Task: estimate the HSE06 result for Co substituting for Zn in ilmenite-type ZnGeO3 in R-3 (25% Co).
Answer: lattice parameter along the a axis 4.961 Å, c-axis lattice parameter 13.90 Å, mean dopant-site bond length (CN = 3) 2.018 Å and lattice volume change on a per-atom basis -0.079 %

Q: What does r²SCAN give for a neutral Se-on-S antisite (site 2 of 2) in a sheet of Sb2SSeTe (20-atom cell)?
A: The ionization potential is 5.1 eV.

Task: estimate the r2SCAN+D3(BJ)-ATM+SOC result for a (100)-oriented surface of Ga<sub>2</sub>AgRhLa in P4/nmm (4.3 Å thick layer).
Answer: mean density of states in a window of roughly ±0.2 eV centred on E<sub>F</sub> 0.476 states/eV per atom

Q: What does r²SCAN give for the Sc<sub>In</sub> defect (site 1 of 2) in super-Cmcm InSb (substitution level 1/12) (remark: doubtful: it includes the strain energy of another functional's geometry)?
A: The ΔE<sub>sub</sub> is -1.4 eV.

Task: estimate the r²SCAN result for W substituting for Cr in VCr4Al in F-43m (1 in 16).
Answer: mean density of states in a window of roughly ±0.4 eV centred on E<sub>F</sub> 0.548 states/eV per atom

Task: estimate the GGA-PBEsol result for the (100) surface of TiV6Mn2 in C2/m (17.6 Å film).
Answer: workfunction 4.2 eV

Q: What does r2SCAN+D3(BJ) give for Hf3S4Te2 in C2/m?
A: The average volume per atom is 26 Å³ per atom.

Q: What does GW (G₀W₀@r2SCAN) give for the neutral Vac<sub>Hf</sub> defect (site 2 of 2) in TiHf<sub>2</sub>GeO<sub>8</sub> in P2 (36-atom supercell)?
A: The computed max. energy gap near E<sub>F</sub> is 2.136 eV and the computed energy of the lowest unoccupied state relative to the highest occupied state is 2.136 eV.

Q: What does GGA-PBEsol give for Al<sub>2</sub>GaPdLa in Imm2?
A: The Θ<sub>D</sub> (elastic) is 319.7 K.

Task: estimate the r2SCAN+rVV10 result for Cu<sub>2</sub>Ni<sub>2</sub>Ru in R-3m.
Answer: formation energy from the elements 0.1 eV per atom

Task: estimate the r²SCAN result for a (101)-oriented surface of Ti<sub>4</sub>GeSi in P4/mcc (5.8 Å thick layer).
Answer: workfunction 3.6 eV

Task: estimate the HSE06 result for a (100)-oriented surface of RhZnYGe<sub>2</sub> in I-4m2 (6.0 Å thick layer) (remark: doubtful).
Answer: mean density of states in a window of roughly ±0.2 eV centred on E<sub>F</sub> 0.417 states/eV per atom

Q: What does r²SCAN give for the (001) surface of IrCo in I41/amd (5.6 Å film) (remark: doubtful: it includes the strain energy of another functional's geometry)?
A: The surface energy γ is 2.8 J m⁻².

Q: What does r²SCAN give for AgCu<sub>2</sub>LiCl<sub>4</sub> in I-4?
A: The average volume per atom is 21 Å³ per atom.

Q: What does rVV10 give for Pt<sub>2</sub>VS<sub>4</sub>Te<sub>2</sub> in C2/m?
A: The average volume per atom is 22 Å³ per atom.

Q: What does GGA-PBEsol give for Ag3AuC4N4S4 in P1?
A: The formation energy from the elements is 0.3 eV per atom.

Task: estimate the HISS result for the Sn<sub>Sb</sub> defect in Mn<sub>2</sub>La<sub>3</sub>Sb<sub>3</sub>O<sub>14</sub> in R-3m (substitution level 1/6) (remark: doubtful: the run may have ended in a false, metastable or unconverged electronic or spin state).
Answer: computed max. energy gap near E<sub>F</sub> 1.910 eV, computed energy of the lowest unoccupied state relative to the highest occupied state 0.000 eV and highest spin moment of any atom 4.333 Bohr magnetons

In experiments on undoped TiSr2O4 (I4/mmm), the band gap is 3.52 eV (powder, 295 K, diffuse reflectance).
Task: estimate the HSE06 result for the Sc<sub>Sr</sub> defect in layered perovskite TiSr<sub>2</sub>O<sub>4</sub> (substitution level 1/10).
Answer: computed max. energy gap near E<sub>F</sub> 3.394 eV and computed energy of the lowest unoccupied state relative to the highest occupied state 0.000 eV

Task: estimate the r²SCAN result for Ni3PdAu3In2 in Cm.
Answer: formation energy from the elements -0.1 eV per atom

Q: What does TASK give for CaPd4In2 in P42/mnm?
A: The mean density of states in a window of roughly ±0.4 eV centred on E<sub>F</sub> is 0.414 states/eV per atom.

Task: estimate the GGA-PBEsol result for BaHfS3 in Cmcm.
Answer: bulk modulus 59 GPa

Task: estimate the HSE06 result for a (010)-oriented surface of Zn<sub>3</sub>Hg<sub>2</sub>Se<sub>3</sub>Te<sub>2</sub> in Cm (6.3 Å thick layer).
Answer: computed minimum direct band gap 2.058 eV

Task: estimate the HSE06 result for the neutral Y<sub>i</sub> defect in YLaPS in R3m (52-atom supercell, referenced to the pure elements) (remark: doubtful: it includes the strain energy of another functional's geometry).
Answer: formation enthalpy 5.0 eV

Q: What does optB86b-vdW give for a (110)-oriented surface of Ag<sub>2</sub>TiHf in P4mm (9.4 Å thick layer)?
A: The workfunction is 4.4 eV.

Task: estimate the HSE06 result for a slab model of the (110) surface of Rh<sub>8</sub>W (~11 Å thick ({100} of the parent cubic lattice), outermost Rh replaced by Pd).
Answer: computed electronic band gap 0.0 eV

Task: estimate the r²SCAN result for WCo<sub>2</sub>Si<sub>2</sub> in I4/mmm.
Answer: lattice parameter along the a axis 3.512 Å, c-axis lattice parameter 9.821 Å, density 9.810 g/cc, average nearest-neighbor distance 2.298 Å and shortest nearest-neighbor distance 2.188 Å

Task: estimate the GAM result for the Ge<sub>Ga</sub> defect (5-fold site) in Al<sub>4</sub>Ga<sub>3</sub>CuCa<sub>2</sub> in C222 (substitution level 1/9).
Answer: ΔE<sub>sub</sub> 0.4 eV

Task: estimate the r²SCAN result for the Si<sub>In</sub> defect in In<sub>2</sub>AgNaTe<sub>4</sub> in I-42m (substitution level 1/10).
Answer: computed max. energy gap near E<sub>F</sub> 0.538 eV and computed energy of the lowest unoccupied state relative to the highest occupied state 0.000 eV

Task: estimate the GGA-PBEsol result for Ag<sub>2</sub>LaSrGe<sub>2</sub> in P-3m1.
Answer: mean density of states in a window of roughly ±0.2 eV centred on E<sub>F</sub> 0.652 states/eV per atom, Voigt–Reuss–Hill shear modulus 29.73 GPa, polycrystalline Young's modulus (Hill) 76.45 GPa, second-order elastic constant C<sub>11</sub> 125.1 GPa, second-order elastic constant C<sub>12</sub> 39.59 GPa and second-order elastic constant C<sub>13</sub> 47.23 GPa

Task: estimate the GGA-PBEsol result for the Ni<sub>B</sub> defect in AlCu<sub>2</sub>BSe<sub>4</sub> in I-4 (substitution level 1/4) (remark: doubtful: the moment doesn't fit the electron count, so bands are partly filled on this k-mesh).
Answer: total magnetic moment per cell 1.593 Bohr magnetons and highest spin moment of any atom 0.682 Bohr magnetons

Task: estimate the r²SCAN result for the Si<sub>Al</sub> defect (site 3 of 3) in Al<sub>2</sub>Co<sub>3</sub>Mn in P-3m1 (substitution level 1/12).
Answer: lattice parameter along the a axis 4.002 Å, c-axis lattice parameter 9.822 Å, mean dopant-site bond length (CN = 8) 2.393 Å and lattice volume change on a per-atom basis -0.538 %

Q: What does GGA-PBEsol give for Ta5W3 in R32?
A: The average volume per atom is 17 Å³ per atom.